Simulation summary

formula & symmetry & case & theory & remark & result & measured \\
\hline
Ge5SiN8 & Pm, No. 6 & - & HSE06@PBE & - & theoretical electronic band gap 3.8 eV & - \\
Tl-2201 (Tl2Ba2CuO6) & I4/mmm, No. 139 & uniaxial [110] strain of +4.5% & PBE & - & cell parameter a 3.975 Å; c-axis lattice parameter 23.52 Å; ρ 7.546 g cm⁻³; mean nearest-neighbour distance 2.146 Å; distance from copper to the closest atom in its first coordination shell 1.987 Å; longest Cu bond length in the first coordination shell 1.987 Å & unstrained Tl2Ba2CuO6 (I4/mmm): a = 3.866, c = 23.239 Å (O6+delta), density = 8.06 g/cm³ \\
CuAgCl2 & P-4m2, No. 115 & - & PBEsol & - & bulk elastic modulus 47 GPa & - \\
AuInO2 & P4mm & - & LDA & - & density of electronic states g(E) within roughly 0.2 eV on either side of the Fermi level 0.610 states/eV per atom; mean Fermi speed 2.233 10⁵ m/s & - \\
Pt3PdGeSi3 & Pm & +0.5% biaxial strain in the (010) plane & r²SCAN & - & density of electronic states g(E) within roughly 0.2 eV on either side of the Fermi level 0.237 states/eV per atom; strain energy per atom 0.522 meV per atom; avg. in-plane stress (+ = tension) 1.127 GPa & - \\
NaLiAl2O4 & C2221, No. 20 & - & MACE-MPA-0 (machine-learned potential) & - & Hill-averaged shear modulus G_H 46.32 GPa; Young's modulus (Voigt–Reuss–Hill average) 116.9 GPa; Poisson's ratio (Hill) 0.262; v_L (polycrystal) 7.510 km/s; polycrystalline transverse sound velocity 4.264 km/s; Debye temperature from elastic wave velocities 615.6 K & - \\
WTeO6 & P4mm, No. 99 & - & PBE & - & formation enthalpy -1.4 eV atom⁻¹ & - \\
scheelite NaReO4 & - & - & PBEsol0 & - & theoretical lowest direct bandgap 5.928 eV & - \\
BiSbSe3 & R3m, No. 160 & 8 GPa & vdW-DF-cx & - & density of electronic states g(E) within roughly 0.2 eV on either side of the Fermi level 0.235 states/eV per atom & - \\
Hf3TiO8 & I-42m, No. 121 & 12 GPa & PBEsol & - & cell parameter a 4.926 Å; c-axis lattice parameter 10.09 Å; ρ 9.644 g cm⁻³; mean nearest-neighbour distance 1.958 Å; distance from oxygen to the closest atom in its first coordination shell 1.845 Å; longest O bond length in the first coordination shell 2.132 Å & - \\
AsBiO4 & Cmcm, No. 63 & - & PBE & - & hole effective mass m_h* harmonically averaged over directions 0.615 m_0; Hill-averaged shear modulus G_H 26.51 GPa; Young's modulus (Voigt–Reuss–Hill average) 67.62 GPa; Poisson's ratio (Hill) 0.276; v_L (polycrystal) 3.804 km/s & - \\
MnPtGe & P-62m, No. 189 & - & PBE & - & net magnetization 1.1 μ_B/atom & MnPtGe (P-62c): saturation moment per atom = 1.1 μB (powder, 1.8 K, SQUID magnetometry) \\
GeSi7C8 & P3m1, No. 156 & uniaxial [0001] strain of +2% & rVV10 & - & hole effective mass m_h* harmonically averaged over directions 0.589 m_0; strain energy per atom 6.574 meV per atom; axial stress under uniaxial loading (tensile positive) 9.596 GPa & - \\
chalcopyrite NaPN2 & I-42d & -0.8% biaxial strain in the (001) plane & PBEsol & without LO-TO splitting & ω_max(Γ) 1093 cm⁻¹ & - \\
Ni4Cu3In7 & P3m1, No. 156 & 20 GPa & PBE & doubtful & volume per atom 16 Å³ per atom & - \\
Y6TaNbO14 & C2/m, No. 12 & - & PBE & - & formation enthalpy -3.4 eV atom⁻¹ & - \\